DFT results

| compound | symmetry | case | measured | functional | relative coherence contribution to the lattice thermal conductivity at 300 K (BTE, machine-learned potential) [%] | four-phonon scattering fraction for heat-carrying phonons at 300 K (BTE, MLIP) [%] | phonon mean free path at 50% cumulative lattice thermal conductivity at 300 K (BTE, machine-learning potential) [nm] | κ_lat (a axis, 300 K, MLIP-BTE) [W/m-K] | lattice thermal conductivity along the b axis at 300 K from the Boltzmann transport equation with a machine-learning potential [W/m-K] | c-axis κ_lat at 300 K from Boltzmann transport with a machine-learned force field [W/m-K] |
|---|---|---|---|---|---|---|---|---|---|---|
| chalcopyrite ZnGeAs2 | I-42d | temperature: 300 | thermal conductivity 10.5 W/(m K) (298 K), thermal conductivity 11 W/(m K) (300 K) | Boltzmann equation in PET-MAD, on a structure that the potential relaxed and DFT didn't | 1.39 | 8.5 | 164.1 | 21.47 | 21.47 | 21.54 |
| CuK₃O₃ | P2₁/c, No. 14 | temperature: 300 | - | Boltzmann equation in PET-MAD, on a structure that the potential relaxed and DFT didn't | 33.97 | 12.3 | 9.8 | 1.19 | 1.22 | 1.26 |
| RbYHgTe3 | Cmcm | temperature: 300 | - | Boltzmann equation in PET-MAD, on a structure that the potential relaxed and DFT didn't | 15.23 | 15.6 | 8.7 | 0.90 | 0.26 | 0.68 |
| PbBa₆O₈ | Fm3̄m, No. 225 | temperature: 300 | - | Boltzmann equation in PET-MAD, on a structure that the potential relaxed and DFT didn't | 25.56 | 11.0 | 3.8 | 1.51 | 1.51 | 1.51 |
| SnAl₂GaKP₄ | P3m1, No. 156 | temperature: 300 | - | Boltzmann equation in PET-MAD, on a structure that the potential relaxed and DFT didn't | 0.96 | 9.9 | 34.1 | 12.61 | 12.61 | 2.71 |
| IrScMgS₄ | Imma, No. 74 | temperature: 300 | - | Boltzmann equation in PET-MAD, on a structure that the potential relaxed and DFT didn't | 5.48 | 10.2 | 30.3 | 5.83 | 4.02 | 3.10 |
| Sr₃Ba₃Ag₄Te₁₄ | P6₃/m, No. 176 | temperature: 300 | - | Boltzmann equation in PET-MAD, on a structure that the potential relaxed and DFT didn't | 54.97 | 10.7 | 9.0 | 0.29 | 0.29 | 0.46 |
| Y2TiO5 | Pnma | temperature: 300 | - | Boltzmann equation in PET-MAD, on a structure that the potential relaxed and DFT didn't | 8.00 | 4.0 | 41.8 | 4.19 | 9.92 | 6.13 |